DFT results

Within GGA-PBEsol, Cd2SSe in P1 is found to have a calculated widest gap near the Fermi level of 0.600 eV and a calculated gap between filled and empty levels of 0.600 eV.

Titanium replacing lutetium (site 2 of 2) in Lu2NbVO8 in I-4 (1-in-4 replacement) was studied in HSE, where its calculated widest gap near the Fermi level equals 2.898 eV, its calculated gap between filled and empty levels equals 0.000 eV, its net spin moment of the cell equals 1 μB and its largest spin moment on one atom equals 0.381 μB.

Within HSE06@PBE, SnGe2SiO8 in C2/m is found to have a calculated widest gap near the Fermi level of 4.123 eV and a calculated gap between filled and empty levels of 4.123 eV.

A neutral O interstitial in Pb4SnS2Se3 in C2/m (30-atom cell) was studied in HSE06@PBE, where its calculated widest gap near the Fermi level equals 0.438 eV and its calculated gap between filled and empty levels equals 0.438 eV.

Within GGA-PBE, platinum replacing cobalt in NbCoSn in I-4m2 (biaxial ε_∥ = -1.5% on (001), doping level 1/8) (remark: doubtful) is found to have a calculated widest gap near the Fermi level of 0.817 eV.

Carbon replacing nitrogen (site 1 of 6) in In5AlN6 in P3m1 (1-in-18 replacement) was studied in PBE0 (remark: doubtful: the moment doesn't fit the electron count, so bands are partly filled on this k-mesh), where its calculated widest gap near the Fermi level equals 0.240 eV, its calculated gap between filled and empty levels equals 0.000 eV, its net spin moment of the cell equals 0.778 μB and its largest spin moment on one atom equals 0.312 μB.

Within r2SCAN+D3(BJ), aluminum replacing germanium in GeSi4C5 in I-4m2 (1-in-5 replacement) is found to have a calculated widest gap near the Fermi level of 1.696 eV and a calculated gap between filled and empty levels of 0.000 eV.

A neutral selenium-site vacancy (site 5 of 5) in CdHgBe3Se5 in Imm2 (supercell of 50 atoms) was studied in r²SCAN, where its calculated widest gap near the Fermi level equals 1.619 eV and its calculated gap between filled and empty levels equals 1.619 eV.

Within GFN1-xTB (tight binding), a neutral tungsten-site vacancy (site 1 of 2) in W3MoS8 in Imm2 (supercell of 24 atoms) is found to have a calculated widest gap near the Fermi level of 0.342 eV and a calculated gap between filled and empty levels of 0.342 eV. As measured, Mo0.25W0.75S2 (alloy, P63/mmc) has a band gap of 2.27 eV (1 layer, 300 K, scanning tunnelling spectroscopy).

Within HSE06@PBE, SnGe2Si3N8 in Pm is found to have a calculated widest gap near the Fermi level of 3.894 eV and a calculated gap between filled and empty levels of 3.894 eV.

Within GGA-PBE, chlorine replacing sulfur (6-fold site) in a sheet of GeBi2S2Te2 (1-in-8 replacement) is found to have a calculated widest gap near the Fermi level of 0.300 eV and a calculated gap between filled and empty levels of 0.000 eV.

Within HSE, a neutral calcium self-interstitial in CaI2 in Pnnm (supercell of 24 atoms) is found to have a calculated widest gap near the Fermi level of 4.227 eV and a calculated gap between filled and empty levels of 0.148 eV. Experimentally, undoped CaI2 (P-3m1) has a band gap of 6.0 eV.

InGa3TeSe3 in P3m1 was studied in PBE+D3(BJ), where its calculated widest gap near the Fermi level equals 0.222 eV and its calculated gap between filled and empty levels equals 0.222 eV.

Bromine replacing sulfur (site 2 of 3) in SrCa4S5 in R-3m (1-in-15 replacement) was studied in r²SCAN, where its calculated widest gap near the Fermi level equals 2.851 eV and its calculated gap between filled and empty levels equals 0.000 eV.

Within HSE06+D3(BJ), a neutral zinc-site vacancy in Mg3ZnO4 in R-3m (supercell of 32 atoms) is found to have a calculated widest gap near the Fermi level of 4.546 eV, a calculated gap between filled and empty levels of 0.000 eV, a net spin moment of the cell of 2 μB and a largest spin moment on one atom of 0.253 μB.

Within r²SCAN, Cu2In2S3Se in C2 is found to have a calculated widest gap near the Fermi level of 0.296 eV and a calculated gap between filled and empty levels of 0.296 eV. In the lab, CuInS1.5Se0.5 (alloy, I-42d) shows a band gap of 1.3 eV (film, spray pyrolysis).